Simulation summary

At the PET-OMat-S (machine-learned potential) level, Ni3CoGe2Si2 (space group No. 6) (biaxial ε∥ = +1.5%, (001) plane) shows a V/N of 12.9 Å3/atom.
According to DFT (PBEsol), spinel Cr2FeS4 (space group No. 227) (at p = 10 GPa) has a largest on-site spin moment of 2.605 μ_B. In experiments on Cr2FeS4 (Fd-3m), the ordered moment is 4.2 μB (for Fe, at 4.2 K, by neutron diffraction, on a powder).
According to PBE+U, Fe8Zn3CrO16 (space group No. 21) has a largest on-site spin moment of 4.300 μ_B.
At the r2SCAN meta-GGA level, SnGe4STe4 (space group No. 160) shows a mh* (harmonic average over directions) of 0.228 m0.